Task: estimate the r²SCAN result for Pd4GeSi3 in #146.
Answer: mean atomic volume 14.6 Å³ per atom

Experimentally, PbS (Fm-3m) has a volume of 25.98 Å³/atom (200 K, diffraction).
Q: What does r²SCAN give for zinc-blende lead monosulfide?
A: The mean atomic volume is 35.9 Å³ per atom.

Task: estimate the PET-OMat-S (machine-learned potential) result for ZrNb3Si2Ge2 in #25 (at 12 GPa) (remark: doubtful: it relaxed to a cell whose proportions differ from the given one's by over 8%).
Answer: mean atomic volume 16.0 Å³ per atom

Task: estimate the SevenNet-0 (machine-learned potential) result for AgNiF4 in #65.
Answer: mean atomic volume 13.6 Å³ per atom

When InTe (Fm-3m) is measured, the volume is 29.22 Å³/atom (diffraction).
Task: estimate the r²SCAN result for InTe (indium(II) telluride) in #225.
Answer: mean atomic volume 30.2 Å³ per atom

Experiment gives Sb (Pm-3m) a volume of 31.55 Å³/atom (diffraction).
Q: What does LDA give for Sb in Pm-3m?
A: The mean atomic volume is 28.4 Å³ per atom.

Task: estimate the Stillinger-Weber (force field) result for Cd2HgS2Se in #156.
Answer: mean atomic volume 25.9 Å³ per atom

Task: estimate the GGA-PBE result for PdPtSbAs in #156.
Answer: mean atomic volume 19.7 Å³ per atom

Q: What does SevenNet-0+D3(BJ) (machine-learned potential) give for Cu2GaScO4 in #164?
A: The mean atomic volume is 11.9 Å³ per atom.

Q: What does PBE+U give for GdAsO4 (gadolinium(III) arsenate) in #141?
A: The mean atomic volume is 14.1 Å³ per atom.

Q: What does GGA-PBEsol give for BaCdSi2 in Amm2?
A: The mean atomic volume is 25.5 Å³ per atom.

Task: estimate the SevenNet-l3i5 (machine-learned potential) result for Tl2OsCl3Br3 in Fmm2 (+1.2% biaxial strain in the (001) plane).
Answer: mean atomic volume 30.7 Å³ per atom

Q: What does rev-vdW-DF2 give for TlSbPF in #160 (+0.75% uniaxial strain along [1-100])?
A: The mean atomic volume is 23.8 Å³ per atom.

Measurements on LaScO3 (Pnma) find a volume of 13.31 Å³/atom (diffraction).
Q: What does GGA-PBEsol give for LaScO3 (lanthanum scandium oxide) in #164?
A: The mean atomic volume is 13.4 Å³ per atom.

Q: What does GGA-PBE give for NdTiO2S in #123?
A: The mean atomic volume is 15.2 Å³ per atom.

Task: estimate the GGA-PBE result for Hf2S in P63/mmc (-0.8% biaxial strain in the (0001) plane).
Answer: mean atomic volume 19.3 Å³ per atom

Task: estimate the PET-MAD-S 1.6 (machine-learned potential) result for Cd3ZnS3Se in #6 (+0.75% uniaxial strain along [010]).
Answer: mean atomic volume 24.7 Å³ per atom

In experiments on SiO2 (P42/mnm), the volume is 7.75 Å³/atom (diffraction).
Q: What does GGA-PBE give for stishovite (SiO2) in P42/mnm?
A: The mean atomic volume is 8.1 Å³ per atom.

Task: estimate the GFN1-xTB (tight binding) result for HfTiZr2S8 in #21 (+3% biaxial strain in the (100) plane).
Answer: mean atomic volume 23.8 Å³ per atom

Experiment gives Na (Im-3m) a volume of 37.98 Å³/atom (78 K, diffraction).
Q: What does PBE+D4 give for bcc elemental sodium?
A: The mean atomic volume is 36.3 Å³ per atom.

Task: estimate the SevenNet-0+D3(BJ) (machine-learned potential) result for LaNdO3 in P3m1 (+0.5% biaxial strain in the (0001) plane).
Answer: mean atomic volume 15.8 Å³ per atom

Task: estimate the GGA-PBE result for In2GaAlAs4 in #156.
Answer: mean atomic volume 26.6 Å³ per atom

Task: estimate the PBE+U result for Tl2MnI6O18 in R-3.
Answer: mean atomic volume 16.8 Å³ per atom

In the lab, unstrained WSi2 (I4/mmm) shows a volume of 13.48 Å³/atom (diffraction).
Q: What does WC give for tetragonal tungsten silicide (-2.4% biaxial strain in the (001) plane)?
A: The mean atomic volume is 13.0 Å³ per atom.

Experiment gives unstrained KBH4 (P42/nmc) a volume of 12.01 Å³/atom (diffraction).
Q: What does WC give for cubic potassium tetrahydridoborate in #216 (-2% uniaxial strain along [110])?
A: The mean atomic volume is 11.5 Å³ per atom.

Q: What does GGA-PBEsol give for GePb5C5Sn in #8 (+3% biaxial strain in the (001) plane)?
A: The mean atomic volume is 20.7 Å³ per atom.

Task: estimate the r²SCAN result for Ru2Rh in #63 (-0.8% uniaxial strain along [100]).
Answer: mean atomic volume 13.5 Å³ per atom

Task: estimate the MACE-MPA-0 (machine-learned potential) result for Ga5AlSb6 in #156 (at 3 GPa).
Answer: mean atomic volume 28.3 Å³ per atom

Q: What does rigid-ion Morse (force field) give for Mg5ZnO6 in #12 (-2.4% biaxial strain in the (001) plane)?
A: The mean atomic volume is 9.2 Å³ per atom.

Measurements on unstrained Ti3Ga (P63/mmc) find a volume of 16.54 Å³/atom (diffraction).
Q: What does PET-MAD-S 1.6+D3(BJ) (machine-learned potential) give for D019 Ti3Ga in #194 (-0.75% uniaxial strain along [11-20])?
A: The mean atomic volume is 15.9 Å³ per atom.

Experiment gives K (Im-3m) a volume of 71.77 Å³/atom (66 K, diffraction).
Q: What does r2SCAN+D4 give for body-centered cubic elemental potassium?
A: The mean atomic volume is 75.4 Å³ per atom.

As measured, ZrSiO4 (I41/amd) has a volume of 10.91 Å³/atom (diffraction).
Q: What does MACE-MPA-0 (machine-learned potential) give for ZrSiO4 (zirconium(IV) silicate) in #115?
A: The mean atomic volume is 10.6 Å³ per atom.